DFT results

PBEsol predicts that CdGa2Se2Te2 (C2, #5) has a mean atomic volume of 28 A^3/atom.
PET-MAD-S 1.6 (machine-learned potential) predicts that Sr2Ca2Bi2S (I4/mmm) (-1.5% uniaxial strain along [001]) has a mean atomic volume of 34 A^3/atom.
r2SCAN predicts that Rb2PdF3Cl (Amm2, #38) has a mean atomic volume of 22 A^3/atom.
PBEsol gives Pt2IrAg (Pmmm) a mean atomic volume of 15 A^3/atom.
r2SCAN predicts that germanium ditelluride (Fdd2, #43) has a mean atomic volume of 38 A^3/atom.
LDA predicts that Zr4SnC2Sb (P-6m2) has a mean atomic volume of 17 A^3/atom.
r²SCAN+rVV10 predicts that RuPt (Pmma, #51) has a mean atomic volume of 14 A^3/atom.
LDA predicts that RbAs (Cmcm) has a mean atomic volume of 32 A^3/atom. Experimentally, RbAs (P212121) has a volume of 34.27 Å³/atom (diffraction).
PBEsol gives Gd2AsO2 (I4/mmm) a mean atomic volume of 18 A^3/atom.
HSE06 gives PbCdSn2Se4 (C2/m) (-1.5% biaxial strain in the (010) plane) a mean atomic volume of 26 A^3/atom.
PBEsol predicts that double perovskite Ba2ScSbO6 (+2.25% (001) biaxial strain) has a mean atomic volume of 14 A^3/atom.
rigid-ion Morse (force field) predicts that BaSiO3 (R-3m) (-1.5% uniaxial strain along [1-100]) has a mean atomic volume of 12 A^3/atom.
mBEEF predicts that RbInBr6 (P1) has a mean atomic volume of 42 A^3/atom.
PBEsol gives indium nitride (R3m, #160) a mean atomic volume of 15 A^3/atom. Experiment gives InN (P63mc) a volume of 15.39 Å³/atom (diffraction).
PET-OMat-S (machine-learned potential) predicts that Sc3Pt2Zn (P4/mmm, #123) has a mean atomic volume of 18 A^3/atom.
HSE12s gives Nb4AsP3 (C2, #5) (+1.5% (001) biaxial strain) a mean atomic volume of 16 A^3/atom.